Simulation summary

Compound & Symmetry & Case & Functional & Remark & Result & experimental value \\
\hline
L10 AuAg & P4/mmm & under biaxial strain of -0.5% in the (100) plane & SevenNet-l3i5 (machine-learned potential) & - & energy relative to the unstrained cell 0.270 meV/atom; mean in-plane stress, positive in tension -0.473 GPa & - \\
NaCl-type LaS & - & - & DFT (PBEsol) & - & density of states within about 0.2 eV of the Fermi level 0.547 states/eV per atom; mean Fermi velocity 7.215 10⁵ m/s; melting point 2571 K & melting point 2453 K (thermal analysis) \\
In₂GaAl₂P₅ & R3m & under biaxial strain of +1% in the (101̄0) plane & r2SCAN meta-GGA & - & hole mass (harmonic mean over directions) 0.281 m_e & - \\
Al₄SbAs₂P & P4̄2m & - & DFT (PBE) & - & lowest optical phonon at the zone centre (negative if imaginary) 85.04 cm⁻¹ & - \\
Sr₃V₂TlO₈ & Aem2 & - & PBE+U & - & formation energy -2.65 eV/atom & - \\
PtSSe & - & 2D sheet, both in-plane lattice constants changed by +1.6% & SevenNet-0 (machine-learned potential) & without LO-TO splitting & highest zone-center phonon frequency 261 cm-1 & - \\
PbHgS₂ & R3̄m & - & r2SCAN meta-GGA & doubtful & hole mass (harmonic mean over directions) 0.328 m_e & - \\
SnReS₄ & P6̄m2 & at 1 gigapascals & r²SCAN+rVV10 & - & volume 19.8 Å³/atom & - \\
Y₄TiMn₃O₁₄ & R3̄m & - & PBE+U & - & lattice constant a 7.102 Å; lattice constant c 17.46 Å & - \\
Ba₂CrVS₆ & P3̄m1 & - & PET-OMat-S (machine-learned potential) & - & lowest optical phonon at the zone centre (negative if imaginary) -107.5 cm⁻¹ & - \\
Cu₂SnS₃ & Cc & under biaxial strain of -3% in the (001) plane, other dimensions fixed & DFT (PBE) & - & energy relative to the unstrained cell 20.21 meV/atom; mean in-plane stress, positive in tension -5.381 GPa & - \\
InAl₃ & P6̄m2 & - & DFT (PBEsol) & without LO-TO splitting & highest zone-center phonon frequency 295 cm-1 & - \\
PbSi5N8 & R-3m & - & DFT (PBEsol) & doubtful & formation energy -0.52 eV/atom & - \\
HfTiO4 & Pc & on the lattice of HfZrO4 & PW91 & - & theoretical band gap 2.73 eV & HfTiO4 (orthorhombic, Pbcn): optical gap 3.42 eV (film, annealed, indirect allowed transition, XPS Hf:Ti 0.38:0.62, optical absorption) \\
WSnS₂Se₂ & - & 2D sheet & DFT (PBE) & - & formation energy -0.27 eV/atom & - \\
ilmenite-type MgSiO₃ & - & - & DFT (PBE) & - & theoretical band gap 6.15 eV & MgSiO3 (enstatite, Pbca): band gap 8.8 eV (300 K, normal-incidence specular reflectance) \\